Calculated properties

According to r2SCAN meta-GGA, Ba2MgMnO6 (Fm-3m) has an average volume per atom of 12.6 Å³ per atom.
According to optB88-vdW, Ba3ZnN2O (P4/mmm) has an average volume per atom of 22.3 Å³ per atom.
According to DFT (PBEsol), Nb2MoO8 (C2/m) has an average volume per atom of 13.7 Å³ per atom.
According to PET-OMat-S+D3(BJ) (machine-learned potential), C4H8N10O8 (P-1) (pressurized to 1 GPa) has an average volume per atom of 9.4 Å³ per atom. In the lab, C4H8N10O8 (P-1) at ambient pressure shows a volume of 9.79 Å³/atom (296 K, diffraction).
According to PET-MAD-S 1.6 (machine-learned potential), K2ScAlF4Cl4 (I4/mmm) has an average volume per atom of 20.3 Å³ per atom.
According to DFT (PBEsol), the cadmium rhodium cobalt carbide CdRhCo2C (P4/mmm) has an average volume per atom of 11.7 Å³ per atom.
At the DFT (PBEsol) level, ordered Cd0.75Hg0.25S (Amm2) (ε_biax = +1.5% in the (010) plane) shows an average volume per atom of 26.6 Å³ per atom.
According to r2SCAN meta-GGA, ordered Hg0.375Zn0.625S0.625Se0.375 (P3m1) (ε_biax = -0.5% in the (0001) plane) has an average volume per atom of 22.9 Å³ per atom.
At the EAM (force field) level, the Pt-Co-Ni compound Pt2Co5Ni3 (P3m1) shows an average volume per atom of 11.7 Å³ per atom.
At the BEEF-vdW level, MnP-type PdGe (ε_biax = -2.4% in the (001) plane) shows an average volume per atom of 16.6 Å³ per atom. When unstrained PdGe (Pnma) is measured, the volume is 15.75 Å³/atom (diffraction).
At the MACE-MPA-0 (machine-learned potential) level, the Co-Rh-Al compound Co4RhAl5 (P4/mmm) shows an average volume per atom of 12.0 Å³ per atom.
At the WC level, HgTe (F-43m) shows an average volume per atom of 34.8 Å³ per atom. As measured, HgTe (F-43m) has a volume of 33.50 Å³/atom (diffraction).
At the WC level, Cs2KInF4 (Cm) shows an average volume per atom of 23.9 Å³ per atom.
At the HSE06 hybrid DFT level, the Ni-Al compound NiAl3 (P63/mmc) shows an average volume per atom of 14.2 Å³ per atom.
According to PET-OMAD-S (machine-learned potential), Si5S6 (C2/m) (uniaxially strained by -0.8% along [100]) has an average volume per atom of 16.8 Å³ per atom.
According to r2SCAN meta-GGA, the beryllium magnesium telluride BeMg2Te3 (Cmc21) has an average volume per atom of 29.7 Å³ per atom.
According to DFT (PBEsol), ordered Cd0.5Zn0.5Te (P-4m2) (uniaxially strained by +1% along [110]) has an average volume per atom of 31.0 Å³ per atom.
According to r2SCAN meta-GGA, the Hf-Fe-Ir compound Hf3FeIr2 (P4/mmm) (ε_biax = +1.2% in the (001) plane) has an average volume per atom of 17.0 Å³ per atom.
At the SevenNet-l3i5+D3(BJ) (machine-learned potential) level, B2Cl3I3 (P-6) (at 1 GPa) shows an average volume per atom of 30.4 Å³ per atom.
According to DFT (PBEsol), the Co-Pt-Cu compound CoPtCu5 (R3m) (ε_biax = -2.4% in the (0001) plane) has an average volume per atom of 11.6 Å³ per atom.
At the HSE06 hybrid DFT level, SrPbGe2O6 (Fm-3m) shows an average volume per atom of 11.1 Å³ per atom.
At the r2SCAN meta-GGA level, the Ir-Ru-Zn-Ga compound IrRuZnGa (F-43m) (ε_biax = -1% in the (110) plane) shows an average volume per atom of 13.4 Å³ per atom.
At the EAM (force field) level, the Fe-Co-Ni compound Fe2CoNi (I4/mmm) shows an average volume per atom of 11.4 Å³ per atom.
According to MACE-MPA-0 (machine-learned potential), La6C2SnSb (Fm-3m) has an average volume per atom of 27.3 Å³ per atom.